{"compound": "Rb2PdSe6", "space_group": "P-4, no. 81", "method": "r2SCAN+rVV10", "calculated band gap [eV]": 0.70}
{"compound": "Rb2Mn3S4", "space_group": "Ibam, no. 72", "method": "r²SCAN", "density [g/cm³]": 3.47, "energy above competing phases [meV/atom]": -77, "cohesive energy [eV/atom]": 3.87, "experiment": "density 3.42 g/cm³ (orthorhombic, Cs2Mn3S4 type, single crystal, X-ray)"}
{"compound": "Ni3Sn", "space_group": "Pmmn", "method": "PBE", "net magnetic moment [μB per atom]": 0.00}
{"compound": "Tl2CdBr4", "space_group": "P42/mcm, no. 132", "method": "r²SCAN", "volume [Å³ per atom]": 34.6}
{"compound": "Mn2FeSe3", "space_group": "P63/mcm, no. 193", "method": "r2SCAN+rVV10", "net magnetic moment [μB per atom]": 0.00}
{"compound": "aragonite-type PrBO3", "method": "r2SCAN+rVV10", "volume [Å³ per atom]": 11.9}
{"compound": "Li2PuO3", "space_group": "Cmmm, no. 65", "method": "r²SCAN", "remark": "the magnetic order is undecided", "largest atomic moment [μB]": 3.57, "magnetisation [T]": 0.63, "lead of parallel spins over the best other order [meV per magnetic atom]": 0.0}
{"compound": "LiBi2SbO6", "space_group": "P2/c, no. 13", "method": "HSE06", "net magnetic moment [μB per atom]": 0.00}
{"compound": "Ag2PS3", "space_group": "P-1", "method": "r2SCAN+D4", "density [g/cm³]": 4.56}
{"compound": "CuNiBr4", "space_group": "Pc, no. 7", "method": "r2SCAN+U+rVV10", "density [g/cm³]": 5.12}
{"compound": "La2GeBr2", "space_group": "R-3m, no. 166", "method": "r2SCAN+rVV10", "calculated excess of a free layer's least direct gap over its band gap [eV]": 0.04, "depth of a free layer's highest filled level below the vacuum's [eV]": 4.91, "step in the vacuum level across a free layer [eV]": 0.00, "calculated excess of a free layer's band gap over the crystal's [eV]": 0.05, "net moment of a free layer [μB per nm²]": 0}
{"compound": "tetragonal BiCoO3", "space_group": "P4mm", "method": "r2SCAN+U", "lead of parallel spins with both orders on one structure [meV per magnetic atom]": -155.3, "change of the lead of parallel spins for each 1% more volume [meV per magnetic atom]": 6.35, "excess volume of parallel spins over the opposed order [%]": 1.75, "size of the moments with parallel spins over that in the opposed order": 1.02, "share of the antiparallel order's lead that 1% more volume takes away [%]": 4.1, "lead of the antiparallel order, with both orders on one structure [meV per magnetic atom]": 155}
{"compound": "LiCaP7", "space_group": "P213, no. 198", "method": "r2SCANh", "net magnetic moment [μB per atom]": 0.00}
{"compound": "La3Co2N4", "space_group": "I4/mmm, no. 139", "method": "r²SCAN", "formation energy [eV per atom]": -0.87}
{"compound": "Tl2HfF6", "space_group": "Fm-3m, no. 225", "method": "r2SCAN+rVV10", "shear modulus [GPa]": 6, "Young's modulus [GPa]": 17}
{"compound": "MnF2", "space_group": "Pmn21, no. 31", "method": "r2SCAN+U", "formation energy [eV per atom]": -2.94, "experiment": "MnF2 (P42/mnm): formation enthalpy -803 kJ/mol (298 K)"}
{"compound": "P2H4S2", "space_group": "C2/c, no. 15", "method": "r2SCAN+D4", "calculated band gap [eV]": 2.46}
{"compound": "clinopyroxene MgGeO3", "space_group": "C2/c", "method": "PBE", "calculated least direct gap [eV]": 2.66, "experiment": "MgGeO3 (Pbca): optical gap 5.68 eV (polycrystal, 295 K, diffuse reflectance)"}
{"compound": "MgGa2Se4", "space_group": "I-4, no. 82", "method": "r2SCAN+D3", "volume [Å³ per atom]": 25.0}
{"compound": "rock-salt SrO", "space_group": "Fm-3m", "method": "r²SCAN", "electronic permittivity by r2SCAN": 3.52, "experiment": "electronic permittivity 3.46 (rocksalt)"}
{"compound": "CoRh2Se4", "space_group": "Cm, no. 8", "method": "r2SCAN+rVV10", "density [g/cm³]": 7.68, "energy above competing phases [meV/atom]": 48, "cohesive energy [eV/atom]": 4.34, "states at Fermi level [per eV per atom]": 0.04}
{"compound": "TlBiO2", "space_group": "P21/m", "method": "r2SCAN+rVV10", "density [g/cm³]": 9.23, "cohesive energy [eV/atom]": 3.75}
{"compound": "BaMnOsO6", "space_group": "Imma, no. 74", "method": "the learned potential PET-OMATPES, at its own relaxed structure and not DFT's", "volume in a learned potential, at its own relaxed structure [Å³ per atom]": 13.32, "formation energy in a learned potential, at its own relaxed structures [eV per atom]": -1.853, "energy above rivals in a learned potential, at its own relaxed structures [meV per atom]": 68}
{"compound": "WMoTe4", "space_group": "P-6m2, no. 187", "method": "r²SCAN", "volume [Å³ per atom]": 27.0}
{"compound": "SrAu2Al2", "space_group": "P4/nmm", "method": "r²SCAN", "net magnetic moment [μB per atom]": 0.00}
{"compound": "LiLuO2", "space_group": "R-3m", "method": "PBE", "formation energy [eV per atom]": -2.81}
{"compound": "CaIr4Ga4", "space_group": "I4/mmm", "method": "r²SCAN", "density [g/cm³]": 12.42, "cohesive energy [eV/atom]": 5.23, "states at Fermi level [per eV per atom]": 0.314}
{"compound": "Ruddlesden–Popper Sr2FeO3F", "method": "r2SCAN+U", "calculated band gap [eV]": 2.79}
{"compound": "La4NpN5", "space_group": "I4/mmm, no. 139", "method": "r²SCAN", "remark": "the magnetic order is undecided", "net magnetic moment [μB per atom]": 0.31}
{"compound": "SrFeIO6", "space_group": "P312, no. 149", "method": "r²SCAN", "formation energy [eV per atom]": -1.48}
{"compound": "CsAgCl2", "space_group": "Cmcm", "method": "HSEsol", "volume [Å³ per atom]": 28.9, "experiment": "volume 29.84 Å³/atom (diffraction)"}
{"compound": "HoCuS2", "space_group": "Pnma, no. 62", "method": "r²SCAN", "volume [Å³ per atom]": 20.4, "experiment": "volume 20.76 Å³/atom (diffraction)"}